DFT results

BaAl<sub>2</sub>HfO<sub>6</sub> (R32) was studied in HSE06@PBE, where its theoretical minimum direct band gap equals 4.947 eV. Cs<sub>2</sub>AuInBr<sub>6</sub> (Fm-3m) was studied in SevenNet-0 (machine-learned potential), where its wavenumber of the lowest-lying optical phonon at the Brillouin zone centre (negative if imaginary) equals -68.95 cm⁻¹. Within PBEsol, ZrNbSi<sub>2</sub> (P2<sub>1</sub>/m) is found to have a theoretical energy gap of 0.00 eV. Within r2SCAN, W2C (P-31m) (+2.4% biaxial strain in the (10-10) plane) is found to have a N(E) within ~0.2 eV of E<sub>F</sub> of 0.579 states/eV per atom, an energy difference ΔE with respect to the unstrained lattice of 26.79 meV per atom and an avg. in-plane stress (+ = tension) of 13.82 GPa. Co<sub>3</sub>Al (P-6m2) was studied in PBEsol, where its Drude plasma frequency for light polarized along c equals 4.422 eV, its ρ × λ (directional average) equals 9.037 10⁻¹⁶ Ω m², its in-plane ρλ product equals 7.400 10⁻¹⁶ Ω m² and its ρ<sub>0λ</sub> along c equals 16.21 10⁻¹⁶ Ω m². Within MACE-MPA-0 (machine-learned potential), L12 Pt<sub>3</sub>Ga (uniaxial ε_[001] = +4.5%, ε<sub>⊥</sub> = 0) is found to have an energy difference ΔE with respect to the unstrained lattice of 23.13 meV per atom and a tension-positive uniaxial stress of 10.25 GPa. CaMnSSe (R3m) was studied in AM05 (remark: not the ground state), where its magnetic moment equals 1.25 μ_B/atom. Within PBEsol, α-Co (P6<sub>3</sub>/mmc) (remark: doubtful) is found to have a Fermi-surface average of v<sub>F</sub> of 3.473 10⁵ m/s. WZ InP was studied in LDA, where its G<sub>Hill</sub> equals 33.42 GPa, its E<sub>Hill</sub> equals 86.62 GPa, its C<sub>11</sub> equals 118.9 GPa, its C<sub>12</sub> equals 51.88 GPa and its C<sub>13</sub> equals 39.19 GPa. Measurements on InP (F-43m) find a shear modulus of 34 GPa and a Young's modulus of 89 GPa. PtNi<sub>5</sub>Ge<sub>2</sub>Si<sub>4</sub> (Pm) (+3% (010) biaxial strain) was studied in MACE-MPA-0 (machine-learned potential), where its average volume per atom equals 12.8 Å³ per atom. α-MnTe (P6<sub>3</sub>/mmc) (uniaxial ε_[0001] = -4.5%, ε<sub>⊥</sub> = 0) was studied in r2SCAN, where its magnetic moment equals 0.00 μ_B/atom. Within PBE, rutile (TiO<sub>2</sub>) (-1.5% (001) biaxial strain) is found to have an average volume per atom of 10.5 Å³ per atom. As measured, unstrained TiO2 (P42/mnm) has a volume of 10.41 Å³/atom (diffraction). Within PBE, α-AlHO<sub>2</sub> is found to have an average volume per atom of 7.6 Å³ per atom. When it is measured, the volume is 7.38 Å³/atom (diffraction). Within PBEsol, Sr<sub>2</sub>FeTeO<sub>6</sub> (Fm-3m) is found to have an average volume per atom of 12.8 Å³ per atom. Within PBE, hcp Ir is found to have a N(E) within ~0.2 eV of E<sub>F</sub> of 1.213 states/eV per atom, a Fermi-surface average of v<sub>F</sub> of 5.457 10⁵ m/s, a G<sub>Hill</sub> of 145.2 GPa, an E<sub>Hill</sub> of 382.3 GPa, a C<sub>11</sub> of 598.0 GPa and a C<sub>12</sub> of 201.4 GPa. As measured, Ir (Fm-3m) has a Young's modulus of 524 GPa (bulk value). As measured, Ir (fcc, Fm-3m) has a shear modulus of 210 GPa (293 K). Within PW91, InGa<sub>2</sub>N<sub>3</sub> (P3m1) (+2.25% shear, axes [11-20] and [0001]) is found to have a hole conductivity effective mass (directional harmonic mean) of 0.340 m_e.